Calculated properties

compound; symmetry; case; theory; remark; result; lab value
KAs3O6; #205; no spin; r2SCAN; -; ΔEf -1.34 eV per atom; -
FeCoNiGa intermetallic; #216; (111) face; r2SCAN; -; surface energy per unit area 2.34 J m⁻²; -
tungsten molybdenum selenide WMo2Se6; #63; -; r2SCAN; -; ΔEf -0.71 eV per atom; -
Ti3Si21N32; #174; -; HSE06; -; average volume per atom 10.4 Å³/atom; -
KSnPS4; #4; -; r2SCAN; -; average volume per atom 26.2 Å³/atom; KSnPS4 (P21/c): volume = 24.97 Å³/atom (100 K, diffraction)
BiZr8Te15; Cm; -; r2SCAN; -; incompressibility 20 GPa; -
K2ScSbSe4; #166; -; r2SCAN+rVV10; -; theoretical band-gap energy 1.21 eV; -
Li17Zr9N17; R3m; -; r2SCAN; -; average volume per atom 10.6 Å³/atom; -
BaAc4P4S; I4/m; -; HSE06; -; "theoretical smallest direct band-gap energy Eg,dir 1.04 eV; theoretical electronic band gap Eg with SOC included 0.78 eV"; -
barium europium nickel oxide Ba15EuNi16O32; #6; -; r2SCAN+U; -; incompressibility 75 GPa; -
strontium protactinium nitride Sr2PaN3; #12; -; r2SCAN+rVV10; -; total magnetic moment per atom 0.00 μB/atom; -
ScWMo2 intermetallic; #225; -; r2SCAN; with most of the surface rearranged; "elongation of the Wulff polyhedron 1; flatness of the equilibrium crystal shape 1; Wulff-shape surface energy Σγ_hkl A_hkl/ΣA_hkl 2.33 J m⁻²; ΔEf (5 nm particle) 0.432 eV per atom; sphericity (Wulff construction) 0.98"; -
TlO(NO3); #39; -; rev-vdW-DF2; -; total magnetic moment per atom 0.00 μB/atom; -
PtBr2F2; #14; -; rev-vdW-DF2; -; exfoliation energy (E_exf) 21.7 meV/Å^2; -
scandium aluminum fluoride ScAl3F12; #167; -; r2SCAN; -; "volumetric mass density 3.12 g/cm3; energy above the convex hull of competing phases 25 meV/atom; cohesive energy Ec 5.53 eV per atom"; -
Cs2Rb2PdTe2Cl2; #65; -; r2SCAN; -; electronic contribution to the dielectric constant from r2SCAN 4.93; -